Simulation summary

PBE run on α-cristobalite silica (space group P4_12_12) finished: volume = 15.4 Å³ per atom; vs measured: volume = 14.11 Å³/atom (10 K, diffraction)